CaF2-type nickel disilicide, +3.6% biaxial strain in the (111) plane by LDA => volume 13.3 Å^3/atom; vs experimental value: unstrained NiSi2 (Fm-3m): volume = 13.17 Å³/atom (diffraction)
ordered ZrIn0.5Al0.5 in P4/mmm, no. 123 by GGA-PBEsol => volume 20.0 Å^3/atom
As2BaCoRu in I-4m2, no. 119 by GGA-PBEsol => volume 19.8 Å^3/atom
AuCu2 in Cmcm, no. 63 by r²SCAN => volume 13.6 Å^3/atom
Ag4Mg2InGa in P4/mmm by GGA-PBEsol => volume 17.5 Å^3/atom
CuHg2InS4 in Cm, no. 8 by MACE-MPA-0 (machine-learned potential) => volume 24.4 Å^3/atom
MoReSSe3 in P3m1, no. 156 by r²SCAN+D3(BJ) => volume 19.5 Å^3/atom
CdRb2Sb2Zn in P-6m2, no. 187 by HSE => volume 36.3 Å^3/atom
BiO2S4Y3 in Cm, no. 8 by GGA-PBEsol => volume 19.4 Å^3/atom
Bi2CaO4 in C2/m, no. 12 by r²SCAN+D3(BJ) => volume 16.8 Å^3/atom
GaAl3AsSb3 in Amm2, at 4 GPa by HSE => volume 26.1 Å^3/atom
Cs2I5STa in I4mm, no. 107 by r²SCAN => volume 42.9 Å^3/atom